Simulation summary

Compound & Symmetry & experiment & Functional & Result \\
\hline
IrNi$_5$ & P$\bar{6}$2m, #189 & - & vdW-DF-cx & calculated E$_g$ 0.00 eV \\
Nb2Se & P4/nmm & Nb2Se (C2/m): volume = 18.51 Å³/atom (diffraction) & r2SCAN+D3(BJ) & atomic volume 18.8 Å³/atom \\